Computed values

Within PET-OMAD-S+D3(BJ) (machine-learned potential), spinel TiS2 (+1% equibiaxial strain in (110)) is found to have an average volume per atom of 17.6 Å^3/atom. Experimentally, unstrained TiS2 (C2/m) has a volume of 39.12 Å³/atom (diffraction).
Pd2AuIn4 (C2/m) was studied in vdW-DF3-opt2, where its average volume per atom equals 21.7 Å^3/atom.
Within r2SCAN+rVV10, alpha-MoO3 (+2.4% equibiaxial strain in (010)) is found to have an elastic strain energy of 3.765 meV atom⁻¹ and an average in-plane stress (tensile positive) of 2.295 GPa.
COS (R3m, #160) (at 0.5 GPa) was studied in rVV10 (remark: without LO-TO splitting), where its highest-frequency Γ mode without LO–TO splitting equals 1961 1/cm. When COS (R3m) is measured, the highest zone-centre phonon is 2004 cm⁻¹ (film, 65 K, infrared transmission at normal incidence).
Within HISS, Sc4SbTe3 (Pmm2, #25) (remark: doubtful: the k-mesh, or the interpolation on it, may be too coarse) is found to have a near-Fermi-level density of states (DOS, window half-width ≈ 0.2 eV) of 0.322 states/eV per atom.
Ta2Mn3Al (P4/mmm, #123) was studied in r2SCAN meta-GGA, where its net spin moment equals 0.92 μ_B/atom.
Hg3Zn2S2Te3 (Imm2, #44) was studied in AM05, where its average volume per atom equals 28.2 Å^3/atom.
TiFeB2 (P21/c, #14) was studied in DFT (PBEsol), where its heat of formation equals -0.62 eV/atom.
InSe (C2/m) (-1% biaxial strain in the (100) plane) was studied in r2SCAN+D3(BJ) (remark: doubtful: it relaxed to a cell whose proportions differ from the given one's by over 8%), where its effective mass of electrons equals 0.25 mₑ. Measurements on unstrained InSe (phase not stated) find an electron mass of 0.143 m_e.
Ga3Al5PAs7 (Pm, #6) (ε_[001] = -0.8%, uniaxial) was studied in DFT (PBEsol), where its average volume per atom equals 22.4 Å^3/atom.
Nb2V2CN3 (Cmmm) was studied in DFT (PBEsol), where its near-Fermi-level density of states (DOS, window half-width ≈ 0.2 eV) equals 0.576 states/eV per atom.
Within r2SCAN meta-GGA, CrNi2Al3 (P4/mmm, #123) (-2% equibiaxial strain in (001)) (remark: not the ground state) is found to have a net spin moment of 0.00 μ_B/atom.
Tl2VSCl5 (I4mm, #107) (+2% equibiaxial strain in (001)) was studied in HSE06 hybrid DFT, where its strain component in the direction normal to (001) equals -2.438 %.
cyclohexasulfur (S) (-0.75% equibiaxial strain in (11-20)) was studied in r2SCAN+D3(BJ), where its optical transition energy (median) equals 5.953 eV, its elastic strain energy equals 0.346 meV atom⁻¹ and its average in-plane stress (tensile positive) equals -0.218 GPa.
IrCuO4 (Cmmm) was studied in r2SCAN meta-GGA, where its longitudinal sound speed in the polycrystalline material equals 5.934 km/s, its aggregate shear-wave velocity VS equals 2.914 km/s and its Debye temperature (elastic) equals 448.7 K.
AlB4N5 (I-4m2, #119) (-1% equibiaxial strain in (100)) was studied in r2SCAN meta-GGA, where its average volume per atom equals 6.6 Å^3/atom.